DFT results

orthorhombic indium gallium sulfide (InGaS$_{3}$) in Cmc2$_{1}$ / rev-vdW-DF2 / computed lowest direct bandgap 1.654 eV; vs measured: InGaS3 (P61): band gap = 2.73 eV (imaging spectroscopic ellipsometry)
trigonal ordered Hf$_{0.6}$Ti$_{0.4}$Se$_{1.8}$Te$_{0.2}$ in P3m1, neutral point defect V$_{\mathrm{Ti}}$ (next to 6 Se), 45-atom cell, from the pure elements / rVV10 / ΔE$_{f}$ 4.4 eV